When CdAg2SiTe4 (I-42m, no. 121) is calculated with DFT-HSE06, the theoretical band gap is 1.07 eV. We ran HSE06, with r²SCAN's spin-orbit correction on WAg2Se4 (I-42m, no. 121) and found that its theoretical band gap in the photodiode is 1.65 eV. We ran DFT-r2SCAN on Ti2Zn3O7 (Cmc2_1, no. 36) and found that its lattice thermal conductivity in its best direction at 300 K by the Boltzmann equation in r2SCAN is 3.03 W/(m K). We ran r²SCAN+rVV10 on a PbCa3Se4(101) slab (Pmmm, no. 47) and found that its surface energy is 0.65 J/m². We ran r²SCAN+rVV10 on NdBr2Cl (Pm) and found that its energy of formation is -2.37 eV per atom. We ran DFT-r2SCAN on Ga2Ir2Ca (Fddd, no. 70) and found that its shear modulus is 37 GPa and its Young's modulus is 100 GPa. We ran DFT-r2SCAN on the (10-11) surface of Hf9Mo4Co (P63/mmc) (no spin) and found that its surface energy is 2.31 J/m². When CoBaTeO6 (P312, no. 149) is calculated with PBEsol+DMFT at 600 K with no U on the anions (remark: as a metal, which may be false), the daylight transmittance of a metal's 10 nm film by DMFT is 72 %, the weight of the conductivity under 0.5 eV by DMFT, as a share of the bands' is 18 %, the solar absorptance of a metal's flat surface by DMFT is 80 %, the absorption coefficient at 633 nm by DMFT is 11.2 per μm, the reflectance at 633 nm by DMFT is 20 % and the gap of the paramagnet in DMFT's optics is 0.0 eV. We ran r²SCAN+U on MnMg2AsO6 (P1, no. 1) and found that its free path beyond which half of the heat is carried at 300 K by the Boltzmann equation in r2SCAN+U is 46.0 nm and its share of the heat-carrying phonons' scattering that is by four-phonon collisions at 300 K by the Boltzmann equation in r2SCAN+U is 3.0 %. We ran Meep, on r²SCAN on In6Tl2PdHo2 (P4/mmm, no. 123) and found that its contrast of the mask's dense lines is 92.9 % and its mask's difference in best focus between two pitches is 15.8 nm. When GaZr3N (Cmcm, no. 63) is calculated with DFT-r2SCAN, the plasma energy in r2SCAN is 3.84 eV, the resistivity at 300 K of a square wire 8 nm wide in r2SCAN is 23.7 μΩ cm, the phonon-limited resistivity at 77 K by Ziman's formula in r2SCAN is 4.40 μΩ cm, the Drude lifetime of the electrons at 300 K in r2SCAN is 9.9 fs, the rise of the phonon-limited resistivity with temperature at 300 K is 0.380 % per K and the ratio of the highest to the lowest resistivity by direction in r2SCAN is 5.22. When Co4Mn3Ge (R-3m, no. 166) (double counting: fixed, bands: r2scan, kelvin: 600) is calculated with r²SCAN+DMFT at 600 K with a fixed double counting, the resistivity's change with a tenth of the assumed scattering rate is 3 %, the paramagnet's power factor at 600 K by DMFT is 0.5 μW/(cm K²) and the paramagnet's electronic thermal conductivity at 600 K by DMFT is 8.6 W/(m K). We ran r²SCAN+rVV10 on the (10-12) surface of 1T-LiTiS2 (P-3m1) and found that its surface energy is 0.70 J/m². When Y3CBi (Cmcm) is calculated with DFT-r2SCAN, the density is 6.65 g/cm³, the energy above competing phases is -13 meV/atom, the cohesive energy is 5.17 eV/atom and the states at Fermi level is 0.67 per eV per atom. We ran DFT-r2SCAN on a G-phase Co16Nb6Ge7(311) slab and found that its surface energy is 2.31 J/m². We ran r²SCAN+rVV10 on CdZnSn2Sb4 (I-4) (remark: without scattering by electrons) and found that its lattice thermal conductivity along a at 300 K by the Boltzmann equation in r2SCAN is 7.45 W/(m K), its lattice thermal conductivity along b at 300 K by the Boltzmann equation in r2SCAN is 7.45 W/(m K), its lattice thermal conductivity along c at 300 K by the Boltzmann equation in r2SCAN is 7.06 W/(m K), its mean lattice thermal conductivity with one isotope of each element at 300 K by the Boltzmann equation in r2SCAN is 7.41 W/(m K) and its lattice thermal conductivity in its best direction at 300 K by the Boltzmann equation in r2SCAN is 7.45 W/(m K). When a LaCsS2(10-11) slab (R-3m, no. 166) is calculated with DFT-r2SCAN, the surface energy is 0.48 J/m². We ran DFT-HSE06 on ZnSb4O9 (P2/c, no. 13) and found that its lattice thermal conductivity along a at 300 K by the Boltzmann equation in HSE06 is 2.96 W/(m K), its lattice thermal conductivity along b at 300 K by the Boltzmann equation in HSE06 is 3.21 W/(m K), its lattice thermal conductivity along c at 300 K by the Boltzmann equation in HSE06 is 4.29 W/(m K), its free path beyond which half of the heat is carried at 300 K by the Boltzmann equation in HSE06 is 47.9 nm, its mean lattice thermal conductivity with one isotope of each element at 300 K by the Boltzmann equation in HSE06 is 3.45 W/(m K) and its share of the heat-carrying phonons' scattering that is by four-phonon collisions at 300 K by the Boltzmann equation in HSE06 is 8.6 %. We ran DFT-r2SCAN on Ba2GeSi3O10 (P21) and found that its shear modulus is 33 GPa and its Young's modulus is 83 GPa. When Cu2Ge (Pnma, no. 62) is calculated with DFT-r2SCAN, the bulk modulus is 107 GPa. When AlGa2N3 (Imm2, no. 44) is calculated with DD-r²SCANH with spin-orbit coupling, the excess of the least direct gap over the band gap by DD-r2SCANH is 0.00 eV. When Ti4GaN3 (P6_3/mmc, no. 194) (double counting: following, bands: r2scan, kelvin: 600, wavelength: 5000) is calculated with r²SCAN+DMFT at 600 K with no U on the anions, the paramagnet's gap in DMFT's optics is 0.0 eV, the reflectance at 5000 nm by DMFT is 78 %, the absorption coefficient at 5000 nm by DMFT is 20.5 per μm, the weight of the conductivity under 0.5 eV by DMFT, as a share of the bands' is 113 %, the solar absorptance of a flat surface by DMFT is 38.4 % and the daylight transmittance of a metal's 10 nm film by DMFT is 31 %. We ran r²SCAN with the coupling to phonons on Al3Zn3Ti2 (P4mm, no. 99) (spin-orbit: if heavy) and found that its Sommerfeld coefficient γ in r2SCAN, with any correction for spin-orbit coupling is 7.35 mJ/(mol K²). We ran r²SCAN+rVV10 on Tl2Rb2Br5 (Ima2, no. 46) and found that its net moment is 0.00 μB per atom. When SrY2O4 (Pnma) is calculated with r²SCAN+rVV10, without spin-orbit coupling, over all directions, the mean electron mass is 0.81 electron masses. When Ba2Cr2Ti4O13 (C2/m) is calculated with DFT-HSE06, the theoretical band gap is 3.61 eV. We ran DFT-PBEsol on Heusler InCu2Tb and found that its shear modulus is 45 GPa and its Young's modulus is 117 GPa. When chalcopyrite copper gallium ditelluride (temperature: 300) is calculated with Boltzmann equation in r²SCAN+rVV10, the mean lattice thermal conductivity in r2SCAN with dispersion forces at 300 K is 13.13 W/(m K), the lattice thermal conductivity in its worst direction at 300 K by the Boltzmann equation in r2SCAN is 13.07 W/(m K), the ratio of the best direction's lattice thermal conductivity to the worst's at 300 K by the Boltzmann equation in r2SCAN is 1.01, the mean width of the phonons, as a share of their frequency, at 300 K by the Boltzmann equation in r2SCAN is 1.00 % and the share of the lattice thermal conductivity that is tunnelling between modes at 300 K by the Boltzmann equation in r2SCAN is 1.22 %. Experiment gives CuGaTe2 (I-42d) a thermal conductivity of 7.4 W/(m K) (300 K). When InMgLi2 (Fm-3m, no. 225) is calculated with DFT-r2SCAN, the energy of formation is -0.27 eV per atom. We ran Boltzmann equation in r²SCAN+rVV10 on stannic sulfide (P2_1/c, no. 14) and found that its share of the lattice thermal conductivity that is tunnelling between modes at 300 K by the Boltzmann equation in r2SCAN is 15.93 %, its ratio of the best direction's lattice thermal conductivity to the worst's at 300 K by the Boltzmann equation in r2SCAN is 1.61, its lattice thermal conductivity in r2SCAN with dispersion forces at 300 K in the worst direction is 0.692 W/(m K), its mean width of the phonons, as a share of their frequency, in r2SCAN with dispersion forces at 300 K is 2.5 % and its mean lattice thermal conductivity at 300 K by the Boltzmann equation in r2SCAN is 0.89 W/(m K). In experiments on SnS2 (P-3m1), the thermal conductivity is 3.45 W/(m K) (nanostructure, 16 nm, in the basal plane, 295 K, microfabricated thermoelectric measurement platform). We ran a fit to the RPA's screening (on r²SCAN's bands) on GaLi4SbO6 (C2, no. 5) and found that its inverse range of the screening is 1.44 Å⁻¹. When InAlO2 (R-3m) is calculated with r²SCAN+rVV10, the density is 6.21 g/cm³, the energy above competing phases is 60 meV/atom, the cohesive energy is 5.47 eV/atom and the states at Fermi level is 0.00 per eV per atom.